NbSSe (P-6m2), -0.75% biaxial strain in the (0001) plane by PBE+D3(BJ) (remark: doubtful) → mean density of states in a window of roughly ±0.4 eV centred on E$_F$ 0.689 states/eV per atom
In$_5$GaNAs$_5$ (Cm), -0.75% axial strain in the [001] direction by PBEsol → distance from nitrogen to the furthest atom in its first coordination sphere 1.980 angstrom, average strain perpendicular to the loading direction 0.251 %
GaAlSb$_2$ (P3m1) by HSE06@PBE → calculated minimum direct band gap 0.929 eV
RuMoN2 (R-3m) by WC → mean density of states in a window of roughly ±0.2 eV centred on E$_F$ 0.688 states/eV per atom, average Fermi velocity 4.637 10⁵ m/s
W$_3$MoSe$_8$ (Pmm2), biaxial ε$_∥$ = -1%, (010) plane by optB88-vdW → calculated minimum direct band gap 1.026 eV
GeSi$_6$C$_7$ (R3m), pressure: 6 GPa by GFN1-xTB (tight binding) → volume per atom 11.4 Å³ per atom
YAlTaNbO$_8$ (P2), +2% axial strain along [010] at fixed cross-section by PBE → calculated minimum direct band gap 3.508 eV
Al4P3As (I-42m) by HSE06@PBE → calculated energy band gap 2.10 eV
boron nitride (BN) (P$\bar{6}$m2), starting from the P$\bar{6}$m2 structure by r2SCAN+rVV10 → elastic stiffness constant C$_{33}$ 42.39 GPa, elastic stiffness constant C$_{44}$ 6.70 GPa, ν$_H$ 0.221 [lab value: BN (cubic, F-43m): Poisson's ratio = 0.121 (298 K, isotropic aggregate average from single-crystal elastic constants)]
Na$_2$HCl (R$\bar{3}$m) by PBEsol → calculated minimum direct band gap 3.980 eV
Ni4Si3Ge (Pm), +2% uniaxial strain along [100] by GFN1-xTB (tight binding) (remark: doubtful: it relaxed to a cell whose proportions differ from the given one's by over 8%) → volume per atom 13.8 Å³ per atom
Ho2NiIn3 (P63/mmc) by PBE → E$_f$ -0.33 eV per atom
MnPbO$_4$ (Cmmm) by HSE06 → maximum spin magnetic moment on a single atom 3.107 μB
Ti$_2$Fe$_4$SnC (P4/mmm) by LDA → E$_f$ 0.07 eV per atom
Ca$_2$MnCoO$_6$ (P4/mmm) by PET-OMat-S (machine-learned potential) → elastic stiffness constant C$_{44}$ 78.45 GPa
KHgBr$_3$ (R$\bar{3}$c) by PBE+D4 → E$_f$ -1.19 eV per atom [lab value: KHgBr3 (phase not stated): formation enthalpy = -550.2 kJ/mol]
Cs$_2$Pb$_2$Cl$_3$Br$_3$ (P$\bar{4}$m2), biaxial ε$_∥$ = +2%, (001) plane by PBEsol → volume per atom 39.3 Å³ per atom
Al$_3$PAs$_2$ (Imm2), +1% axial strain in the [100] direction by GW (G0W0 from PBE) → calculated energy band gap 2.11 eV
TaSb$_2$VO$_{10}$ (Amm2) by PBEsol → volume per atom 15.9 Å³ per atom
HfZnO$_3$ (R32), +1.5% axial strain in the [0001] direction by HSE06 → calculated minimum direct band gap 5.433 eV
diopside (calcium magnesium metasilicate), -0.75% axial strain in the [010] direction by PBE → a 9.914 angstrom, cell length b 8.959 angstrom, length of lattice vector c 5.338 angstrom, mass density 3.163 g cm⁻³, average nearest-neighbor distance 1.744 angstrom, shortest Ca–neighbor distance in the first coordination shell 2.348 angstrom [lab value: CaMgSi2O6 (C2/c): a = 9.747, b = 8.932, c = 5.249 Å (powder XRD, on the paper's own axes); unstrained CaMgSi2O6 (diopside, C2/c): density = 3.27 g/cm³ (mean value for mineral)]
BST50 (BaSrTi$_2$O$_6$) (Fm$\bar{3}$m), biaxial ε$_∥$ = +1.5%, (001) plane by WC → volume per atom 12.5 Å³ per atom
zinc blende aluminum nitride, +2% axial strain in the [001] direction by r2SCAN → strain-induced change in total energy 2.652 meV atom⁻¹, stress along the uniaxial loading direction (positive for tension) 4.205 GPa
CuAu-type InGaAs$_2$ by HSE03 → calculated energy band gap 0.55 eV [lab value: Ga0.5In0.5As (alloy, F-43m): band gap = 0.75 eV]
rock-salt YS (Fm-3m) by LAK → calculated energy band gap 0.00 eV [lab value: band gap = 0 eV (a metal, no gap)]
MgZn$_3$O$_4$ (P3m1) by PBEsol → volume per atom 11.8 Å³ per atom
V$_2$Se$_8$I (I422), -1.5% axial strain in the [110] direction by PBE → average strain perpendicular to the loading direction 0.341 %
FePtPdNi (P2/m), +3% axial strain in the [100] direction by PBEsol → mean density of states in a window of roughly ±0.2 eV centred on E$_F$ 1.073 states/eV per atom, average Fermi velocity 3.016 10⁵ m/s, spin polarization ratio near the Fermi energy -62.27 %, maximum spin magnetic moment on a single atom 2.947 μB, strain-induced change in total energy 8.904 meV atom⁻¹, stress along the uniaxial loading direction (positive for tension) 7.285 GPa
ZrSn3S4Se4 (P3m1), -1.2% biaxial strain in the (0001) plane by LAK → conduction-band effective mass 0.50 m_e
Fe6CoPt (P4/mmm), +1.6% biaxial strain in the (100) plane by r2SCAN → mean density of states in a window of roughly ±0.2 eV centred on E$_F$ 0.419 states/eV per atom, spin polarization ratio near the Fermi energy -39.39 %, maximum spin magnetic moment on a single atom 2.968 μB
RhNiCu (I4mm), +2% biaxial strain parallel to (001), zero out-of-plane strain by rSCAN → magnetization M 0.55 μB per atom
AuMnSi (F$\bar{4}$3m) by PET-OMat-S (machine-learned potential) → K$_0$ 98 GPa